First-principles data

DFT (PBE) run on Li6TeO6 in R-3, +3.6% biaxial strain in the (0001) plane finished: average volume per atom = 10.6 Å^3/atom [expt.: unstrained Li6TeO6 (R-3): volume 9.70 Å³/atom (diffraction)]
DFT (LDA) run on Ge2N2O in Cmc21, #36 finished: computed electronic band gap = 2.79 eV
DFT (PBEsol) run on PtCoNi2Si4 (platinum cobalt nickel silicide) in Pm, #6, +1.6% uniaxial strain parallel to [010] finished: longest Si–X distance (X = first-shell neighbor) = 2.607 Å, mean lateral strain ε_lat = -0.643 %
DFT (PBE) run on Zn2TiGeO6 in R3, #146 finished: electron effective mass m* = 1.48 m_0
DFT (PBEsol) run on Cu-In compound CuIn4 in C2/m, #12, at 3 GPa finished: density of states within about 0.2 eV of the Fermi energy = 0.421 states/eV per atom
DFT (LDA) run on SnGeS2 in Cmc21 finished: electron effective mass m* = 0.31 m_0
r2SCAN+D4 run on L10 AuCu in P4/mmm, +2% biaxial strain in the (001) plane finished: computed electronic band gap = 0.00 eV
DFT (PBE) run on RuB4 (ruthenium tetraboride) in Pnnm, #58, at the lattice parameters of FeB4 finished: average nearest-neighbor distance ⟨d_NN⟩ = 1.739 Å, mean bond length between the Ru site and its 12 nearest neighbours = 2.151 Å
Stillinger-Weber (force field) run on Zn3S2Se in I-4m2, -1.5% biaxial strain in the (001) plane finished: energy relative to the unstrained structure = 2.986 meV/atom, half-trace of the in-plane stress tensor (compression negative) = -1.558 GPa
HSEsol run on HfS2, sheet finished: computed electronic band gap = 2.07 eV
WC run on SnS2 (tin disulfide) in I-42d, #122, +2.4% biaxial strain parallel to (001) finished: energy relative to the unstrained structure = 0.080 meV/atom, half-trace of the in-plane stress tensor (compression negative) = 0.085 GPa
PET-MAD-S 1.6 (machine-learned potential) run on ordered CsCl0.8I0.2 in P4/mmm, #123 finished: lowest optical phonon frequency at Γ (imaginary shown as negative) = -32.12 cm⁻¹
DFT (PBEsol) run on MnIrSi (manganese iridium silicide) in Pnma, #62 finished: computed electronic band gap = 0.00 eV
DFT (PBEsol) run on HfSn3Se8 (hafnium tin selenide) in Cmmm, #65, at 1.5 GPa finished: density of states within about 0.4 eV of the Fermi energy = 0.350 states/eV per atom
PET-MAD-S 1.6+D3(BJ) (machine-learned potential) run on AlBNAs in P-6m2, #187 finished: elastic constant C44 = 4.15 GPa
DFT (r2SCAN) run on Y2Ga2AlInN6 in P1, #1, -0.8% biaxial strain parallel to (001) finished: computed smallest direct gap = 2.658 eV